Within HSE06, PdAgCuSe4 in Imma is found to have a density of states within about 0.4 eV of the Fermi level of 0.313 states/eV per atom. Within LDA, WSi2 in Pnma (-0.8% biaxial strain in the (001) plane) is found to have a volume of 13.7 Å³ per atom. Experiment gives unstrained WSi2 (I4/mmm) a volume of 13.48 Å³/atom (diffraction). PbFeC₂O₆ in R-3m, no. 166 was studied in r2SCAN, where its volume equals 11.9 Å³ per atom. Within mBEEF, Mo2FeB2 in P4/mbm (+0.8% biaxial strain in the (110) plane) is found to have a reflectance at 589 nm of 57.27 %, a refractive index at 589 nm of 3.500, an extinction coefficient at 589 nm of 3.537, a refractive index at 193 nm of 1.841 and an extinction coefficient at 193 nm of 2.617. Within r2SCAN, CoCu₆Al₇ in P2/m, no. 10 ((001)-plane biaxial strain: +1.5%, cell clamped out of plane) is found to have a computed band gap of 0.00 eV. Within HSE06, Hf₂ZrCrN₄ in Pmmm, no. 47 is found to have a magnetic moment of 0.38 μB per atom. NiAl3 in Pmmm (+1.6% biaxial strain in the (001) plane) was studied in r2SCAN, where its lattice constant a equals 2.828 Å, its lattice constant b equals 3.685 Å, its lattice constant c equals 5.341 Å, its density equals 4.167 g/cm³, its mean distance to the nearest neighbour equals 2.598 Å and its shortest distance from Ni to its first shell of neighbours equals 2.646 Å. Experimentally, unstrained NiAl3 (Pnma) has a density of 4 g/cm³. wurtzite-stannite copper cadmium germanium sulfide in Pmn2₁, no. 31 was studied in GLLB-SC, where its computed band gap equals 1.72 eV. Experiment gives Cu2CdGeS4 (Pmn21) a band gap of 2.04 eV (powder, external quantum efficiency edge).